First-principles data

tetragonal MnGaGe (space group P4/nmm), Zn substituting for Ge, site fraction 1/8 | PBEsol | lattice constant a: 3.853 Å | lattice constant c: 5.824 Å | mean distance from the doped site to its 9 nearest neighbours: 2.581 Å | change in volume per atom: -0.013 %
triclinic IrIn₆Se₂S (space group P1) | PBEsol | lattice constant a: 6.479 Å | lattice constant b: 6.721 Å | lattice constant c: 7.655 Å
orthorhombic Zn₃MoN₄ (space group Pmn2₁) | HSE06 | lattice constant a: 6.520 Å | lattice constant b: 5.642 Å | lattice constant c: 5.303 Å; vs measured: a = 6.549, b = 5.673, c = 5.311 Å (295 K, diffraction, on the paper's own axes)
La3InGe (space group Fmmm) | r2SCAN | lattice constant a: 7.447 Å | lattice constant b: 9.660 Å | lattice constant c: 16.68 Å